Ba2IrI2 (space group R-3m) was studied in vdW-DF3-opt2 (remark: the magnetic order is undecided), where its highest magnetic moment on any atom equals 0.98 μB, its μ0M equals 0.06 T, its magnitude of the spin polarization at the Fermi level equals 100 % and its E(lowest non-FM order) − E(FM) equals 0.1 meV per magnetic atom.
Within r²SCAN, LaFe2P2 (space group I4/mmm) is found to have a highest magnetic moment on any atom of 2.34 μB, a μ0M of 0.00 T, a magnitude of the spin polarization at the Fermi level of 0.0 % and an E(lowest non-FM order) − E(FM) of -107 meV per magnetic atom.
ZrMoRu2As2 (space group Pmn21) was studied in GGA-PBEsol (remark: the magnetic order is undecided), where its highest magnetic moment on any atom equals 0.34 μB, its μ0M equals 0.06 T, its magnitude of the spin polarization at the Fermi level equals 30 % and its E(lowest non-FM order) − E(FM) equals 3 meV per magnetic atom.
HfCo2SiC (space group Cmcm) was studied in r²SCAN, where its highest magnetic moment on any atom equals 0.65 μB, its μ0M equals 0.00 T, its magnitude of the spin polarization at the Fermi level equals 0.0 % and its E(lowest non-FM order) − E(FM) equals -10.9 meV per magnetic atom.
Within r2SCAN+U, K3CoO4 (space group I-42m) is found to have a highest magnetic moment on any atom of 2.35 μB, a μ0M of 0.00 T and an E(lowest non-FM order) − E(FM) of -2 meV per magnetic atom.
Within r2SCAN+rVV10, LaH2 (space group P63mc) is found to have a highest magnetic moment on any atom of 0.14 μB, a μ0M of 0.19 T, a magnitude of the spin polarization at the Fermi level of 17 % and an E(lowest non-FM order) − E(FM) of 42.9 meV per magnetic atom.
Within r²SCAN, Ti4NbSn3 (space group P-31m) (remark: the magnetic order is undecided) is found to have a highest magnetic moment on any atom of 0.08 μB, a μ0M of 0.02 T, a magnitude of the spin polarization at the Fermi level of 15 % and an E(lowest non-FM order) − E(FM) of 0.0 meV per magnetic atom.
Within r²SCAN, gadolinium oxyselenide (space group P-3m1) is found to have a highest magnetic moment on any atom of 6.86 μB, a μ0M of 0.00 T and an E(lowest non-FM order) − E(FM) of -6 meV per magnetic atom.
GdRh2B2C (space group I4/mmm) was studied in r²SCAN (remark: the magnetic order is undecided), where its highest magnetic moment on any atom equals 6.97 μB, its μ0M equals 1.10 T, its magnitude of the spin polarization at the Fermi level equals 2 % and its E(lowest non-FM order) − E(FM) equals 2 meV per magnetic atom.
Within r²SCAN, Lu3Y2Pt2In (space group I-42m) is found to have a highest magnetic moment on any atom of 0.05 μB, a μ0M of 0.03 T and a magnitude of the spin polarization at the Fermi level of 2 %.
Within r²SCAN, GdPdAl (space group P-62m) is found to have a highest magnetic moment on any atom of 7.12 μB, a μ0M of 1.42 T, a magnitude of the spin polarization at the Fermi level of 6 % and an E(lowest non-FM order) − E(FM) of 1 meV per magnetic atom.
Within r²SCAN, Na5GdMo4O16 (space group I41/a) (remark: the magnetic order is undecided) is found to have a highest magnetic moment on any atom of 6.89 μB and a μ0M of 0.22 T.
Within r2SCAN+rVV10, CaThZr2Sb2 (space group Pmma) (remark: the magnetic order is undecided) is found to have a highest magnetic moment on any atom of 0.29 μB, a μ0M of 0.09 T and a magnitude of the spin polarization at the Fermi level of 4 %.
rock-salt vanadium monohydride (space group Fm-3m) was studied in r²SCAN, where its highest magnetic moment on any atom equals 0.10 μB, its μ0M equals 0.10 T and its magnitude of the spin polarization at the Fermi level equals 8 %.
TiCoCuSn (space group F-43m) was studied in r²SCAN, where its highest magnetic moment on any atom equals 0.90 μB and its μ0M equals 0.00 T.
GdScCBr (space group R3m) was studied in r²SCAN, where its highest magnetic moment on any atom equals 7.04 μB, its μ0M equals 1.14 T, its magnitude of the spin polarization at the Fermi level equals 17 % and its E(lowest non-FM order) − E(FM) equals 4 meV per magnetic atom.
Ca3Ni8Pd (space group R-3m) was studied in r²SCAN (remark: the magnetic order is undecided), where its highest magnetic moment on any atom equals 0.53 μB, its μ0M equals 0.21 T, its magnitude of the spin polarization at the Fermi level equals 50 % and its E(lowest non-FM order) − E(FM) equals -0.1 meV per magnetic atom.
In the lab, SrMnO3 (Pm-3m) shows an ordered moment of 2.6 μB (cubic perovskite, for Mn). Within r²SCAN, strontium manganite (space group Pm-3m) is found to have a highest magnetic moment on any atom of 2.39 μB, a μ0M of 0.00 T and an E(lowest non-FM order) − E(FM) of -107 meV per magnetic atom.
NbRuAs (space group Ima2) was studied in r²SCAN, where its highest magnetic moment on any atom equals 0.08 μB, its μ0M equals 0.02 T, its magnitude of the spin polarization at the Fermi level equals 14 % and its E(lowest non-FM order) − E(FM) equals 0.0 meV per magnetic atom.
Within r²SCAN, TiCoNi2 (space group P4/mmm) is found to have a highest magnetic moment on any atom of 0.95 μB, a μ0M of 0.22 T, a magnitude of the spin polarization at the Fermi level of 87 % and an E(lowest non-FM order) − E(FM) of 58 meV per magnetic atom.
ZrSb (space group Cmcm) was studied in r²SCAN (remark: the magnetic order is undecided), where its highest magnetic moment on any atom equals 0.08 μB, its μ0M equals 0.03 T, its magnitude of the spin polarization at the Fermi level equals 28 % and its E(lowest non-FM order) − E(FM) equals 0.0 meV per magnetic atom.
Experimentally, DyCo3B2 (P6/mmm) has a saturation moment per atom of 1.573 μB (magnetization at 4.2 K up to 7 T). DyCo3B2 (space group P6/mmm) was studied in r²SCAN (remark: 4f moments left out), where its highest magnetic moment on any atom equals 0.61 μB, its μ0M equals 0.05 T, its magnitude of the spin polarization at the Fermi level equals 6 % and its E(lowest non-FM order) − E(FM) equals -9 meV per magnetic atom.
Cs2EuBr4 (space group I4/mmm) was studied in r2SCAN+rVV10 (remark: the magnetic order is undecided), where its highest magnetic moment on any atom equals 6.87 μB, its μ0M equals 0.27 T and its E(lowest non-FM order) − E(FM) equals 0.0 meV per magnetic atom.
Within r²SCAN, PaCoSi3 (space group I4mm) is found to have a highest magnetic moment on any atom of 0.15 μB, a μ0M of 0.03 T and a magnitude of the spin polarization at the Fermi level of 1 %.